First-principles data

K2Sn2S5 (C2/c) / DFT-PBE / calculated minimum direct band gap: 1.61 eV
Ti2GaN MAX phase / B3LYP / isotropic modulus of rigidity: 115 GPa / polycrystalline Young's modulus E: 279 GPa / aggregate Poisson's ratio: 0.217 / elastic tensor component C11: 324 GPa / elastic tensor component C12: 79.4 GPa / elastic tensor component C13: 96.4 GPa
gadolinium hexaboride (Pm-3m) / r2SCANh / elastic tensor component C33: 495 GPa / elastic tensor component C44: 57.9 GPa / elastic tensor component C66: 57.9 GPa [experimental value: C44 = 42 GPa (single crystal, 200 K, ultrasonic)]
melilite-type Sr2CdGe2OS6 / r2SCANh / lattice parameter along the a axis: 9.650 Å / unit-cell edge length c: 6.238 Å [experimental value: a = 9.592 Å (tetragonal)]
tetragonal thallium indium diselenide (I4/mcm) / HSE06, corrected for spin-orbit coupling / calculated minimum direct band gap: 1.04 eV [experimental value: smallest direct gap = 1.36 eV (TlSe type, single crystal, forbidden direct transition, extrapolated to zero pressure, optical absorption)]
strontiofluorite (strontium fluoride), using the r2SCAN-rVV10 relaxed structure / DFT (r2SCAN) / high-frequency dielectric constant ε∞: 2.17 [experimental value: electronic permittivity = 2.08 (square of refractive index, labelled sodium D line)]
211 MAX phase Nb2AlC / LAK (remark: without LO-TO splitting) / ω_max(Γ): 619 cm^-1
tin selenohypodiphosphate (P21/c), using the r2SCAN-rVV10 relaxed structure / CAM-B3LYP / calculated minimum direct band gap: 4.42 eV [experimental value: band gap = 1.73 eV (single crystal)]
Bi12GeO20 (I23) / DFT (LDA) / isotropic modulus of rigidity: 37.8 GPa / polycrystalline Young's modulus E: 96.1 GPa / aggregate Poisson's ratio: 0.270 / elastic tensor component C11: 141 GPa / elastic tensor component C12: 33.9 GPa / elastic tensor component C13: 33.9 GPa [experimental value: shear modulus = 32 GPa, Young's modulus = 82 GPa, Poisson's ratio = 0.28, C11 = 128 GPa (single crystal, constant electric field), C12 = 30.5 GPa (single crystal, constant electric field)]
Ti2AlC MAX phase (P63/mmc) / r2SCAN+D3 / longitudinal sound speed cl: 8.88 km s⁻¹ / transverse sound velocity: 5.59 km s⁻¹ / Debye temp.: 766 K [experimental value: longitudinal speed of sound = 8.525 km/s (polycrystal, ultrasonic speeds of sound), transverse speed of sound = 5.298 km/s (polycrystal, ultrasonic speeds of sound), Debye temperature = 741 K (211 MAX phase, from elastic constants)]
Fe4O5 (Cmcm) / DFT-PBEsol / elastic tensor component C33: 253 GPa / elastic tensor component C44: 61.8 GPa / elastic tensor component C66: 69.3 GPa
FeGe2 (I4/mcm) / PBE0 / volume: 14.8 Å³/atom
zinc germanate (R-3) / vdW-DF-cx / ΔHf: -1.62 eV per atom
γ′-Fe4N (Pm-3m) / OFR2 / total magnetic moment per atom: 2.05 μB/atom [experimental value: saturation moment per atom = 1.78 μB (cubic, low temperature)]
tetragonal strontium tungstate / DFT-PBE (remark: without LO-TO splitting) / ω_max(Γ): 899 cm^-1 [experimental value: highest zone-centre phonon = 921 cm⁻¹ (room-temperature Raman scattering)]
cubic hafnium(IV) nitride (I-43d) / DFT (r2SCAN) / lattice parameter along the a axis: 6.708 Å [experimental value: a = 6.701 Å (powder X-ray diffraction)]